Computed values

hexagonal BiTeF [No. 186], under biaxial strain of +1% in the (0001) plane; PBE0-1/3+SOC; volume 29.0 Å3/atom
rhombohedral LiKCsSb [No. 160]; r2SCAN; calculated lowest direct band-gap energy E_dir 0.611 eV
orthorhombic MnNbTa [No. 74]; r2SCAN (remark: doubtful); lowest Γ-point phonon frequency excluding acoustic modes (imaginary reported as negative) 88.16 cm⁻¹
Ba2In2O5 [Ima2], +2% biaxial strain in the (001) plane, other dimensions held; r²SCAN+D3(BJ)-ATM; calculated lowest direct band-gap energy E_dir 1.303 eV; vs expt.: Ba2In2O5 (Ima2): optical gap = 2.94 eV (at an unstated temperature, by diffuse reflectance spectroscopy, on a polycrystal)
monoclinic Ru6AlNb2Ti3 [No. 12]; PBEsol; B_0 242 GPa
ZrSn2S5Se [P3m1]; MACE-MPA-0+D3(BJ) (machine-learned potential); formation energy per atom -0.86 eV/atom
rhombohedral vanadium disulfide [No. 166], using the NbS2 cell parameters; r2SCAN; average DOS within approximately ±0.2 eV of the Fermi level 0.342 states/eV per atom; ⟨v_F⟩ 1.220 10⁵ m/s; spin polarization around the Fermi energy 97.52 %; maximum local spin moment 1.230 μB
orthorhombic Zn6SeTe5 [No. 25]; r²SCAN+rVV10; volume 27.1 Å3/atom
orthorhombic Bi2In2AuAg [No. 22]; HSE06 (remark: doubtful: it relaxed to a cell whose proportions differ from the given one's by over 8%); lowest Γ-point phonon frequency excluding acoustic modes (imaginary reported as negative) 26.84 cm⁻¹
PbHgSeTe [P3m1], on the lattice of CdHgSeTe; HSE06 (remark: doubtful: a control may not isolate what it is meant to, or may not be quite as described); calculated E_g 0.41 eV
NbW [Cmmm], at 10 GPa; r2SCAN; average DOS within approximately ±0.2 eV of the Fermi level 0.584 states/eV per atom; ⟨v_F⟩ 7.920 10⁵ m/s; Drude ħω_p (rms average over x, y and z) 8.396 eV; ⟨ρλ⟩ (orientational average) 6.641 10⁻¹⁶ Ω m²
tetragonal TaZrBa2O6 [No. 123]; MACE-MPA-0 (machine-learned potential); volume 14.8 Å3/atom
tetragonal ordered In0.5Ga0.5Te [No. 140], ε = -1.5% along [100], all other strain components zero; r2SCAN (remark: doubtful: differences from other cells or methods may come from unequal k-meshes, smearings or other settings; without LO-TO splitting); top zone-centre optical mode 229 cm⁻¹
tetragonal dipotassium tellurate [No. 139]; r2SCAN; formation energy per atom -1.54 eV/atom
CrB-type YGe [Cmcm], -1.6% biaxial strain in the (001) plane; PET-OMAD-S (machine-learned potential); lowest Γ-point phonon frequency excluding acoustic modes (imaginary reported as negative) 106.2 cm⁻¹
tetragonal ordered Al0.5In0.25Ga0.25 [No. 123]; HSE06 (remark: without LO-TO splitting); top zone-centre optical mode 211 cm⁻¹
Zr4InGa [C2/m]; r²SCAN+SOC; formation energy per atom -0.36 eV/atom
TiRhNiAl [F-43m]; BEEF-vdW; lowest Γ-point phonon frequency excluding acoustic modes (imaginary reported as negative) 135.7 cm⁻¹
trigonal LaLiSTe [No. 156]; HSE06; mass density 4.312 g/cm^3; average nearest-neighbor distance 2.620 Å; cell parameter a 4.461 Å; cell parameter along the c axis 6.827 Å; average nearest-neighbor distance at the 3-coordinate La site 2.843 Å
rhombohedral GaCsC2S6 [No. 148]; PBEsol; CBM effective mass 0.60 m₀
rhombohedral YCdAsSe [No. 160]; mBEEF; volume 32.0 Å3/atom
AuNCO [Cmcm]; r²SCAN+D4; lowest Γ-point phonon frequency excluding acoustic modes (imaginary reported as negative) 25.75 cm⁻¹; relative permittivity ε_r (electronic contribution, averaged over directions) 5.377; zero-frequency electronic refractive index (directional average) 2.319
LaTaNbCu2 [I-4m2], on the lattice of LaTaNbIr2; PBEsol; average DOS within approximately ±0.2 eV of the Fermi level 1.301 states/eV per atom
tetragonal Al2Cu2Ti [No. 139]; PBEsol (remark: without LO-TO splitting); top zone-centre optical mode 334 cm⁻¹
orthorhombic nickel monoaluminide [No. 63]; PBEsol; average DOS within approximately ±0.2 eV of the Fermi level 0.420 states/eV per atom; ⟨v_F⟩ 6.134 10⁵ m/s
BeZnGe2N4 [I-4], at 3 GPa; r2SCAN; volume 10.1 Å3/atom
TlMgInI2Br4 [C2], on the lattice of TlCdInI2Br4; HSE06; calculated lowest direct band-gap energy E_dir 3.281 eV
tetragonal Pt2BaBAs [No. 107]; HSEsol; calculated E_g 0.00 eV
rhombohedral Ga2NAs [No. 160], under 12 GPa pressure; HSE06; average DOS within approximately ±0.2 eV of the Fermi level 0.085 states/eV per atom
tetragonal Ag5MgSr [No. 119]; r²SCAN+D4; volume 20.4 Å3/atom
tetragonal rubidium niobate [No. 99]; r2SCAN; mass density 4.637 g/cm^3; average nearest-neighbor distance 2.083 Å; average distance between Rb and its 12 nearest neighbours 3.213 Å
tetragonal GaInZrSc [No. 99]; PBEsol; calculated E_g 0.00 eV